Simulation summary

crystal & space group & method & result & measured \\
\hline
orthorhombic NaKSiF$_6$ & Pnma, no. 62 & HSE06 hybrid DFT & theoretical minimum direct energy gap 9.63 eV; theoretical band gap with SOC 9.62 eV & - \\
tetragonal Ti$_3$ZnLa$_2$O$_{10}$ & I$\bar{4}$m2, no. 119 & HSE06 hybrid DFT & theoretical minimum direct energy gap 3.82 eV; theoretical band gap with SOC 3.67 eV & - \\
monoclinic Mn$_2$MgO$_4$ & P2$_1$, no. 4 & HSE06 hybrid DFT & theoretical minimum direct energy gap 2.82 eV & - \\
tetragonal Ag$_3$AsSe$_4$ & I$\bar{4}$2m, no. 121 & HSE06 hybrid DFT & theoretical minimum direct energy gap 0.62 eV; theoretical band gap with SOC 0.53 eV; theoretical SOC-corrected minimum direct gap 0.53 eV & - \\
orthorhombic Pb$_2$RaSe$_3$ & Immm, no. 71 & HSE06 hybrid DFT & theoretical minimum direct energy gap 2.06 eV; theoretical band gap with SOC 1.25 eV; theoretical SOC-corrected minimum direct gap 1.30 eV & - \\
cuprite (Cu$_2$O) & - & HSE06 hybrid DFT & theoretical minimum direct energy gap 2.03 eV; theoretical band gap with SOC 1.95 eV & band gap = 2.17 eV (cuprite), band gap = 2.17 eV (0 K, direct) \\
MnWO4 & I-4m2, No. 119 & HSE06 hybrid DFT & theoretical minimum direct energy gap 0.40 eV & - \\
tetragonal BeCd$_4$S$_5$ & I$\bar{4}$, no. 82 & GW (G₀W₀@r2SCAN) & theoretical minimum direct energy gap 2.91 eV; QP weight at the VBM 0.77; QP weight at the CBM 0.81; theoretical band gap with SOC 2.90 eV; theoretical SOC-corrected minimum direct gap 2.90 eV & - \\